TiGeSi2N4O2 (space group P1), -1% uniaxial strain along [010] | PET-OMAD-S (machine-learned potential) | volume 13.4 Å³/atom
zinc-blende InP (space group F-43m), +2% biaxial strain in the (001) plane | DFT (LDA) | volume 25.5 Å³/atom; vs observed: unstrained InP (F-43m): volume 25.03 Å³/atom (diffraction)
CsLaAl2Ge2 (space group Pmm2) | SevenNet-0 (machine-learned potential) | volume 27.3 Å³/atom
WMo₂VS₈ (space group Pmm2, orthorhombic) | GFN1-xTB (tight binding) (remark: doubtful: it relaxed to a cell whose proportions differ from the given one's by over 8%) | volume 16.9 Å³/atom
Hf₃GeO₈ (space group P2/m, monoclinic), at 3 GPa | DFT-PBEsol | volume 11.5 Å³/atom
Co₃NiSi₈ (space group Pmmm, orthorhombic) | PET-OMAD-S (machine-learned potential) | volume 12.6 Å³/atom
LiBiF₆ (space group R3̄, rhombohedral) | PET-OMat-S (machine-learned potential) | volume 15.0 Å³/atom; vs observed: volume 13.55 Å³/atom (diffraction)
beta-HgS (space group F-43m) | DFT (LDA) | volume 24.8 Å³/atom; vs observed: volume 25.05 Å³/atom (diffraction)
AlZn (space group P-6m2) | DFT-PBE | volume 16.2 Å³/atom
SnS (space group Imm2, orthorhombic), -2.4% biaxial strain in the (010) plane | optB88-vdW | volume 24.6 Å³/atom; vs observed: unstrained SnS (Pnma): volume 24.31 Å³/atom (diffraction)
TiO₂ (space group P3₂21, trigonal), -0.8% uniaxial strain along [1-100] | DFT-PBEsol | volume 19.7 Å³/atom; vs observed: unstrained TiO2 (P42/mnm): volume 10.40 Å³/atom (diffraction)
TaNbN (space group P3m1, trigonal), -1% uniaxial strain along [0001] | DFT-PBE | volume 13.7 Å³/atom
SnC (space group P6₃/mmc, hexagonal) | DFT (LDA) | volume 19.5 Å³/atom
Ti₃N₂O₃ (space group Cm, monoclinic), +0.5% biaxial strain in the (010) plane | PET-OMAD-S (machine-learned potential) | volume 11.3 Å³/atom
Al2NP (space group P-4m2) | DFT (r2SCAN) | volume 14.8 Å³/atom
La2VO5 (space group I4/m) | PBE+U | volume 15.0 Å³/atom
PtPd2Ni3Si3 (space group Amm2), -0.8% biaxial strain in the (010) plane | DFT-PBE | volume 12.7 Å³/atom
AlGaAsP (space group Pmm2, orthorhombic) | DFT-PBE | volume 22.2 Å³/atom
TiIr₂PtSi₄ (space group Pm, monoclinic) | PET-OMat-S (machine-learned potential) | volume 15.3 Å³/atom
Sc5Cr2In4 (space group Pbam) | DFT-PBE | volume 21.2 Å³/atom
Ta₂MoCo₉ (space group R3̄m, rhombohedral), +0.8% uniaxial strain along [0001] | DFT-PBEsol | volume 11.4 Å³/atom
MgGeN2 (space group P-6m2) | rev-vdW-DF2 | volume 14.9 Å³/atom
Ti₂Si₃C₅ (space group P3m1, trigonal) | DFT-PBEsol | volume 11.3 Å³/atom
LaYH₆O₆ (space group P6̄, hexagonal), -2.4% biaxial strain in the (0001) plane | DFT (r2SCAN) | volume 9.1 Å³/atom